Simulation summary

LaNiSb2 (space group P4/nmm) (biaxially strained by -0.5% in the (110) plane) was studied in DFT-LDA, where its mean density of states in a window of roughly ±0.2 eV centred on EF equals 0.655 states/eV per atom.

Within PET-OMat-S (machine-learned potential), AgGa2Pt2 (space group P-3m1) is found to have an isotropic shear modulus μ (Hill approximation) of 19.34 GPa, a Hill-averaged Young's modulus of 55.14 GPa, a single-crystal elastic constant C11 of 154.7 GPa, a single-crystal elastic constant C12 of 112.8 GPa, a single-crystal elastic constant C13 of 103.8 GPa and a single-crystal elastic constant C33 of 166.3 GPa.

Cu3O8V2 (space group P-1) was studied in DFT (PBEsol) (remark: doubtful: it relaxed to a cell whose proportions differ from the given one's by over 8%; without LO-TO splitting), where its highest phonon wavenumber at q = 0 (without LO–TO splitting) equals 888 1/cm.

Mo2O2IBr3 (space group P1) was studied in PBEsol+SOC, where its maximum absolute site-resolved orbital moment m_orb equals 0.036 μB.

Within PBEsol on HSE06 bands+SOC, AsAuSr2 (space group R3m) is found to have an electron mobility (directional average, 300 K) of 98.70 cm² V⁻¹ s⁻¹, an electron mobility in the ab plane at 300 K of 109.7 cm² V⁻¹ s⁻¹ and a mobility of electrons parallel to the c axis at T = 300 K of 76.75 cm² V⁻¹ s⁻¹.

Ruddlesden-Popper Ba2SnO4 (space group I4/mmm) was studied in HSE06 hybrid DFT, where its a-axis length equals 4.152 Å, its c-axis length equals 13.26 Å, its crystal density equals 6.643 g/cm³, its avg. NN distance rNN equals 2.229 Å, its shortest bond length from O to its first coordination sphere equals 2.058 Å and its distance from oxygen to the furthest atom in its first coordination sphere equals 2.076 Å. When it is measured, a = 4.13, c = 13.27 Å (diffraction). When Ba2SnO4 (I4/mmm) is measured, the density is 6.4 g/cm³ (nanostructure, experimental, nanocrystalline powder, hydrostatic in toluene).

ordered InP0.75As0.25 (space group Pmm2) was studied in LAK (remark: doubtful: it includes the strain energy of another functional's geometry), where its enthalpy of formation equals -0.46 eV per atom.

Al6CoZn2 (space group P-62m) was studied in BEEF-vdW, where its volume per atom equals 15.3 Å³/atom.